First-principles data

* InGaAlP3 in Imm2, (010) slab, 7.9 Å slab: HSE06@PBE ionization energy 5.8 eV
* titanium ditelluride (TiTe2) in R3m, 2D form, 1-layer-thick film: PBE+SOC (remark: doubtful) work function 5.1 eV; vs measured: TiTe2 (1T-CdI2 type, P-3m1): work function 5.5 eV ((001) face, very-low-energy electron diffraction)
* zinc-blende GaP in F-43m, (110) surface, 7.8 Å film: r²SCAN surface energy 0.9 J/m2; vs measured: surface energy 1.5 J/m² (single crystal, (110) face, indentation bend fracture)
* PbWS4 in I41/a, (001) slab, 11.6 Å slab: LDA computed band gap 0.8 eV
* ZrTi2 in P6/mmm, Va_{Ti} (q = 0), in the zirconium-rich limit, using a cell of 36 atoms: GGA-PBEsol formation energy 1.8 eV
* WMo3S4Se4 in P3m1: PBE+D3(BJ) computed widest gap near the Fermi level 0.503 eV, computed gap between filled and empty levels 0.503 eV
* tetragonal indium monotelluride: PET-MAD-S 1.6 (machine-learned potential) volume 33 Å³/atom; vs measured: InTe (Fm-3m): volume 29.22 Å³/atom (diffraction)
* TaNbP2 in Cm, H_{i} (q = 0), supercell of 24 atoms: r²SCAN largest shift of a host atom 0.038 Å
* In4SeS3 in Pm-3m: PET-MAD-S 1.6 (machine-learned potential) elastic Debye temperature 238.8 K
* rock-salt titanium nitride in Fm-3m, (110) slab, 7.5 Å slab: GGA-PBEsol density of states within about 0.2 eV of the Fermi level 0.509 states/eV per atom
* AgP2 in P21/c, (001) surface, 10.7 Å film: GGA-PBEsol (remark: doubtful: the gap is so narrow that the bands may be crossed or inverted) computed smallest direct gap 0.218 eV
* AgLi in R-3m: MS2 computed band gap 0.0 eV